{"compound": "EuIG (EuIG)", "measured": "bulk modulus = 155 GPa (garnet, single crystal, 298 K, from single-crystal stiffnesses)", "method": "r2SCANh", "K0 [GPa]": 162}
{"compound": "WB4", "space_group": "P63/mmc", "measured": "WB4 (hexagonal hP10, P63/mmc): bulk modulus = 262.5 GPa (single crystal, 295 K, single-crystal X-ray diffraction under pressure to 54 GPa)", "method": "PBEsol, Reuss's bound at 300 K, on the crystal relaxed again in that", "K0 [GPa]": 288}
{"compound": "wüstite (ferrous oxide)", "measured": "bulk modulus = 154 GPa (wüstite, 298 K, Drickamer press XRD compression)", "method": "r2SCAN+U, Reuss's bound, as under hydrostatic pressure", "K0 [GPa]": 142}
{"compound": "η-Ni2Ti4O", "method": "PBEsol", "K0 [GPa]": 187}
{"compound": "alpha-aluminium oxide", "measured": "bulk modulus = 250 GPa (ceramic, 293 K, 99.8% Al2O3, 0.2% MgO, 96% dense)", "method": "r2SCAN", "K0 [GPa]": 259}
{"compound": "antiferroelectric orthorhombic lead hafnium oxide", "measured": "bulk modulus = 142 GPa (orthorhombic perovskite)", "method": "r2SCANh", "K0 [GPa]": 136}
{"compound": "corundum-type V2O3", "space_group": "R-3c", "measured": "bulk modulus = 165.79 GPa (α-Al2O3 type (trigonal), single crystal, 273 K, isothermal, Hill average, ultrasonic pulse)", "method": "HSE06", "K0 [GPa]": 227}
{"compound": "hexagonal close-packed zinc metal", "measured": "bulk modulus = 59.8 GPa (300 K)", "method": "LAK", "K0 [GPa]": 77}